First-principles data

PBEsol predicts that NbRe3 in Cmmm, No. 65 has an energy of formation of 0.10 eV/atom.
PET-OMat-S (machine-learned potential) predicts that Pt3Al in P4/mbm, No. 127 has an energy of formation of -0.70 eV/atom. Experimentally, it has a formation enthalpy of -280 kJ/mol (quoted from the de Boer 1988 and Pretorius 1991 compilations).
PET-MAD-S 1.6+D3(BJ) (machine-learned potential) predicts that AuInF4 in Cmmm, No. 65 has an energy of formation of -1.90 eV/atom.
r²SCAN gives Li2TiWO6 in P4/m, No. 83 an energy of formation of -2.57 eV/atom.
LAK predicts that MoVC2 in P-3m1, No. 164 has an energy of formation of -0.08 eV/atom.
LDA predicts that WPtSe4 in P2/m, No. 10 (remark: doubtful: it includes the strain energy of another functional's geometry) has an energy of formation of -0.21 eV/atom.
PBE+D3(BJ) gives TaMoS3Se in P3m1, No. 156 an energy of formation of -1.00 eV/atom.
PBE+U gives YCrSeO6 in P-31c, No. 163 an energy of formation of -2.32 eV/atom.
revTPSS gives ordered Sn0.1875Si0.3125Ge0.5 in Cm, No. 8 (Cm order with 29% unlike pairs) (remark: doubtful: it includes the strain energy of another functional's geometry) an energy of formation of 0.07 eV/atom.
PBE gives LiAgCl2 in P4/mmm, No. 123 an energy of formation of -1.11 eV/atom.
PBE gives Ti3Pt3Ga2B in Amm2, No. 38 (remark: doubtful: it includes the strain energy of another functional's geometry) an energy of formation of -0.56 eV/atom.
PBEsol gives PbCaVO4 in I4mm an energy of formation of -2.29 eV/atom.
SevenNet-0+D3(BJ) (machine-learned potential) predicts that RbKBi2O4 in C2 has an energy of formation of -1.48 eV/atom.
rVV10 gives PbPdHfO4 in I4mm, No. 107 an energy of formation of -1.69 eV/atom.
SevenNet-0+D3(BJ) (machine-learned potential) gives BiSbSTe2 in R3m, No. 160 an energy of formation of -0.26 eV/atom.
PET-MAD-S 1.6 (machine-learned potential) predicts that ordered CsBr0.5Cl0.5 in P4/mmm, No. 123 has an energy of formation of -2.19 eV/atom.
PBE gives Mo6InAs in Pm-3, No. 200 an energy of formation of 0.08 eV/atom.
rev-vdW-DF2 predicts that Sn4TiS2Se8 in P3m1, No. 156 has an energy of formation of -0.52 eV/atom.
PBE+U predicts that Ho5Eu3FeGa3 in P6_3mc, No. 186 has an energy of formation of -0.22 eV/atom.
MACE-MPA-0 (machine-learned potential) predicts that half-Heusler ScAuSn in F-43m has an energy of formation of -0.75 eV/atom.
PW91 predicts that Hf2TiCN2 in I4mm (remark: doubtful: it includes the strain energy of another functional's geometry) has an energy of formation of -1.68 eV/atom.
BLYP gives ScTaPd2Pb2 in R3m, No. 160 an energy of formation of -0.27 eV/atom.
LDA gives YPb2BiO6 in Fm-3m, No. 225 (remark: doubtful: it includes the strain energy of another functional's geometry) an energy of formation of -1.81 eV/atom.
LDA gives Ag2CuSn in P3m1, No. 156 an energy of formation of 0.21 eV/atom.
PBE+D3(BJ) gives ordered Sn0.2Si0.8C in P3m1, No. 156 an energy of formation of 0.04 eV/atom.
PBE gives PdIn3 in P6_3/mmc, No. 194 (remark: doubtful: it includes the strain energy of another functional's geometry) an energy of formation of -0.08 eV/atom.
PBEsol predicts that ordered AlP0.5As0.5 in R3m, No. 160 has an energy of formation of -0.50 eV/atom.
r²SCAN predicts that CdLaYO4 in I4mm, No. 107 (remark: doubtful: it includes the strain energy of another functional's geometry) has an energy of formation of -2.67 eV/atom.
LDA predicts that WHf3O8 in P2/m, No. 10 has an energy of formation of -3.45 eV/atom.
PBEsol gives GaVCGe in P3m1, No. 156 (remark: doubtful: it includes the strain energy of another functional's geometry) an energy of formation of 0.33 eV/atom.
PBE+rVV10L gives CuAlTi2O6 in R3, No. 146 (remark: doubtful: it includes the strain energy of another functional's geometry) an energy of formation of -2.63 eV/atom.
PBE+U predicts that CdZnVO4 in P4322 has an energy of formation of -1.93 eV/atom.